DFT results

With WC, we obtain for K2OsBr6 (space group Fm-3m) a net magnetization of 0.22 μ_B/atom. Calculations on B2 ErZn (space group Pm-3m) with PBEsol yield a net magnetization of 1.20 μ_B/atom. Calculations on NbTi3O8 (space group C2/m) with revPBE yield a net magnetization of 0.00 μ_B/atom. Calculations on antiperovskite Mn3GaC (space group Pm-3m) (ferromagnetic) with WC yield a net magnetization of 0.80 μ_B/atom. In experiments on Mn3GaC (Pm-3m), the saturation moment per atom is 0.6622 μB (powder, in a saturating field, 4.2 K, high-field magnetisation). Calculations on FeCoPtNi (space group Pmmm) (-1.6% biaxial strain in the (001) plane) with PW91 yield a net magnetization of 1.38 μ_B/atom. Experiment gives unstrained Fe0.25Co0.25Ni0.25Pt0.25 (alloy, Fm-3m) a saturation moment per atom of 1.456 μB (50 K, isothermal magnetization curve). With RPBE, we obtain for TiTaO4 (space group Cmmm) a net magnetization of 0.10 μ_B/atom. With PBE, we obtain for Sr2ZrRuO6 (space group C2/m) (uniaxial [100] strain of +3%) a net magnetization of 0.20 μ_B/atom. Calculations on V3C2F (space group P-4m2) with r2SCAN yield a net magnetization of 0.52 μ_B/atom. Calculations on K2Co2F7 (space group C2) with PBE+U yield a net magnetization of 0.27 μ_B/atom. With r2SCAN, we obtain for Pt3Fe (space group P4/mmm) ((001) plane strained biaxially by +3.6%) a net magnetization of 0.00 μ_B/atom. As measured, unstrained Pt3Fe (disordered, Fm-3m) has a saturation moment per atom of 1 μB (disordered by plastic deformation, 24.9 at.% Fe). With rev-vdW-DF2, we obtain for MnPSe3 (space group C2/m) a net magnetization of 0.91 μ_B/atom. Calculations on La5Os3CoO16 (space group P-1) with r2SCAN yield a net magnetization of 0.00 μ_B/atom. Calculations on CdCr2Se4 spinel with PBEsol yield a net magnetization of 0.86 μ_B/atom. In the lab, it shows a saturation moment per atom of 0.849 μB (spinel, single crystal, 4.2 K, flux grown). With PBEsol, we obtain for NiHfF6 (space group Fm-3m) a net magnetization of 0.25 μ_B/atom. Calculations on Ho2O2Se (space group P-3m1) with PBEsol yield a net magnetization of 1.60 μ_B/atom. With r2SCAN, we obtain for Rb2Mn3SnF12 (space group R-3m) a net magnetization of 0.28 μ_B/atom. With PBEsol, we obtain for CaCu5-type LaNi5 (space group P6/mmm) a net magnetization of 0.21 μ_B/atom. With PBE+U, we obtain for Li2MnSeO6 (space group Pnn2) a net magnetization of 0.30 μ_B/atom. With PBE+U, we obtain for MnFeO3 (space group R3c) (at 6 GPa) a net magnetization of 1.75 μ_B/atom. With PBE, we obtain for CsMn2Bi2 (space group I4/mmm) (remark: not the ground state) a net magnetization of 1.69 μ_B/atom. With LDA, we obtain for PtCo3SnS2 (space group R-3m) a net magnetization of 0.34 μ_B/atom. Calculations on CoCu (space group Pmm2) (-1.5% biaxial strain in the (001) plane) with PBEsol yield a net magnetization of 0.77 μ_B/atom. With PBE, we obtain for MnRh6Co (space group P-6m2) (-3.6% uniaxial strain along [1-100], other dimensions held) a net magnetization of 0.05 μ_B/atom. Calculations on MnFe5Se6 (space group P-3m1) ((0001) plane strained biaxially by +2.4%) with LDA yield a net magnetization of 0.49 μ_B/atom. With r2SCAN, we obtain for TaNbRu5Co (space group Pmm2) a net magnetization of 0.12 μ_B/atom. Calculations on NiV3O6F2 (space group Amm2) with r2SCAN yield a net magnetization of 0.42 μ_B/atom. With PBE, we obtain for LaCo3As3 (space group P6_3/mmc) a net magnetization of 0.00 μ_B/atom. With mBJ, we obtain for Sr2SnMnO6 (space group P-3m1) (remark: not the ground state) a net magnetization of 0.30 μ_B/atom. Calculations on Cu5FeSe6 (space group P3m1) with PBE yield a net magnetization of 0.13 μ_B/atom. Calculations on VPtS4 (space group P2/m) with LAK yield a net magnetization of 0.18 μ_B/atom. With PBE, we obtain for an atomically thin sheet of VTe2 a net magnetization of 0.30 μ_B/atom. Calculations on Fe5CoSe6 (space group P-3m1) ([11-20] axis strained by +1.5%, remaining dimensions unchanged) with r2SCAN (remark: doubtful: the cells may be in different spin or electronic states, so their differences needn't come from the stated change) yield a net magnetization of 1.39 μ_B/atom.